{"formula": "matlockite-type LaOCl", "xc": "PBE", "remark": "doubtful: it includes the strain energy of another functional's geometry", "E_f [eV per atom]": -3.3, "measured": "formation enthalpy -1014 kJ/mol (powder, average of published experimental values)"}
{"formula": "barium calcium fluoride (BaCa₂F₆)", "sg": "Immm, orthorhombic", "case": "(010) surface plane, film 5.8 angstroms in thickness", "xc": "PBE+D3", "ionization potential [eV]": 7.0}
{"formula": "GaInSeTe", "sg": "P3m1, trigonal", "case": "2D form, 1L", "xc": "LDA", "calculated bandgap [eV]": 1.8}
{"formula": "HgAg₅SbO₆", "sg": "P-31c, trigonal", "case": "neutral Ag vacancy defect (3-fold site), 26-atom supercell", "xc": "r²SCAN+rVV10", "remark": "doubtful: the moment doesn't fit the electron count, so bands are partly filled on this k-mesh", "total spin moment per cell [μ_B]": 0.739, "maximum site-projected spin moment [μ_B]": 0.065}
{"formula": "layered CoLiO₂", "sg": "R-3m, rhombohedral", "case": "Pb atom occupying a Li lattice site, 6.25% Pb doping, +2% biaxial strain in the (0001) plane", "xc": "PBE", "remark": "doubtful: the moment doesn't fit the electron count, so bands are partly filled on this k-mesh", "total spin moment per cell [μ_B]": 0.642, "maximum site-projected spin moment [μ_B]": 0.074}
{"formula": "indium gallium aluminum nitride (InGaAl₃N₅)", "sg": "R3m, rhombohedral", "case": "Pb atom occupying an In lattice site, 1 out of 4", "xc": "PBE", "remark": "doubtful: the moment doesn't fit the electron count, so bands are partly filled on this k-mesh", "total spin moment per cell [μ_B]": 0.875, "maximum site-projected spin moment [μ_B]": 0.220}
{"formula": "BaSeO3", "sg": "P21/m", "case": "(010) surface, 8.5 Å film", "xc": "PBE", "calculated bandgap [eV]": 3.6}
{"formula": "cubic TiSrO₃", "xc": "MS2", "average volume per atom [Å³ per atom]": 12, "measured": "volume 11.91 Å³/atom (diffraction)"}
{"formula": "rubidium magnesium scandium arsenide (RbMg₄ScAs₄)", "sg": "P2/m, monoclinic", "case": "neutral Sc interstitial, 30-atom supercell", "xc": "HSEsol", "calculated width of the largest electronic gap close to EF [eV]": 0.746, "calculated E_gap (HOMO-LUMO) [eV]": 0.000}
{"formula": "ordered W₀.₅Mo₀.₅", "sg": "Cmmm, orthorhombic", "case": "(010) surface plane, film 4.5 angstroms in thickness", "xc": "PBE", "vacuum work function [eV]": 4.5}
{"formula": "lithium niobium oxide (LiNbO₃)", "sg": "C2/m, monoclinic", "xc": "PBE", "average volume per atom [Å³ per atom]": 13, "measured": "LiNbO3 (R3c): volume 10.62 Å³/atom (293 K, diffraction)"}
{"formula": "rock salt PbSe", "case": "neutral Pb interstitial, 32-atom supercell", "xc": "WC", "remark": "doubtful", "total spin moment per cell [μ_B]": 0.134, "maximum site-projected spin moment [μ_B]": 0.017}
{"formula": "MnPSe3", "sg": "R-3", "case": "sheet, 1 layer", "xc": "rev-vdW-DF2", "remark": "not the ground state", "energy of cleavage [J/m²]": 0.3}
{"formula": "lead bromide (PbBr₂)", "sg": "R-3m, rhombohedral", "case": "2D form, 2 ML", "xc": "HSE06", "ionization potential [eV]": 7.6}
{"formula": "yttrium scandium nitride (YSc₄N₅)", "sg": "I4/m, tetragonal", "case": "(001) surface plane, film 9.1 angstroms in thickness", "xc": "PBE", "ionization potential [eV]": 3.4}
{"formula": "ordered Ta₀.₅Nb₀.₅Co₂", "sg": "F-43m, cubic", "case": "neutral Co vacancy defect, 24-atom supercell", "xc": "PBEsol", "remark": "doubtful", "total spin moment per cell [μ_B]": 0.009, "maximum site-projected spin moment [μ_B]": 0.014}
{"formula": "brookite (TiO₂)", "case": "(010) surface plane, film 13.8 angstroms in thickness", "xc": "r2SCAN", "ionization potential [eV]": 8.2, "measured": "TiO2 (anatase, I41/amd): ionisation energy 7.3 eV (valence band maximum relative to vacuum)"}
{"formula": "CdZn4SSe4", "sg": "Imm2", "case": "(100) surface, 4.0 Å film", "xc": "PBEsol", "ionization potential [eV]": 5.8}
{"formula": "Ni3Al4", "sg": "C2/m", "case": "(110) surface, 7.2 Å film", "xc": "rev-vdW-DF2", "density of states within about 0.2 eV of the Fermi energy [states/eV per atom]": 0.483}
{"formula": "HfZr2N3", "sg": "C2/m", "xc": "PBEsol", "density of states within about 0.4 eV of the Fermi energy [states/eV per atom]": 0.315}
{"formula": "hexagonal-diamond Ge", "sg": "P63/mmc", "case": "(0001) surface, 13.4 Å film, hydrogen-capped", "xc": "HSE06", "ionization potential [eV]": 4.6}
{"formula": "ordered MgS₀.₈Te₀.₂", "sg": "R-3m, rhombohedral", "case": "(11-20) surface plane, film 3.8 angstroms in thickness", "xc": "PBEsol", "specific surface energy [J/m²]": 0.6}
{"formula": "intermetallic Ag₂CuSn", "sg": "P2₁/m, monoclinic", "case": "(010) surface plane, film 4.6 angstroms in thickness", "xc": "PBEsol", "vacuum work function [eV]": 4.5}
{"formula": "intermetallic CoNi₂Cu", "sg": "P4mm, tetragonal", "case": "(110) surface plane, film 7.1 angstroms in thickness", "xc": "PBE", "magnetization M [μ_B/atom]": 0.7}
{"formula": "Al₂Ga₄As₅N", "sg": "Pm, monoclinic", "xc": "PBE", "calculated E_gap (HOMO-LUMO) [eV]": 0.065}
{"formula": "Ga4P3As", "sg": "P-4m2", "case": "neutral P interstitial, 32-atom cell, from the pure elements", "xc": "PW91", "remark": "doubtful: it includes the strain energy of another functional's geometry", "energy of formation [eV]": 3.5}
{"formula": "ZrGeTe₄", "sg": "Cmc2₁, orthorhombic", "xc": "MACE-MPA-0 (machine-learned potential)", "average volume per atom [Å³ per atom]": 33, "measured": "volume 29.04 Å³/atom (150 K, diffraction)"}
{"formula": "beta-Sn₃N₄", "sg": "P6₃/m, hexagonal", "case": "(0001) surface plane, film 8.6 angstroms in thickness", "xc": "r2SCAN", "electron affinity (EA) [eV]": 5.6}
{"formula": "ordered Ga₀.₈Al₀.₂P", "sg": "Imm2, orthorhombic", "case": "neutral Al antisite on the P site (next to 4 Ga), 30-atom cell, μi = μi(pure element)", "xc": "RPBE", "remark": "doubtful: it includes the strain energy of another functional's geometry", "energy of formation [eV]": 3.2}
{"formula": "TaNbC2", "sg": "P-6", "case": "N substituting for C (next to 3 Nb and 2 Ta), 16.7% N", "xc": "r2SCAN", "remark": "doubtful: the cell's symmetry or starting geometry may have kept it from a lower structure", "density of states within about 0.4 eV of the Fermi energy [states/eV per atom]": 0.461}
{"formula": "potassium chloride (KCl)", "case": "(110) slab, thickness ~8 Å, Rb replacing the outermost K atoms", "xc": "PBEsol", "ionization potential [eV]": 5.3}
{"formula": "tungsten cobalt boride (W₂CoB₂)", "sg": "Immm, orthorhombic", "case": "(100) surface plane, film 7.9 angstroms in thickness", "xc": "PBEsol", "density of states within about 0.2 eV of the Fermi energy [states/eV per atom]": 0.631}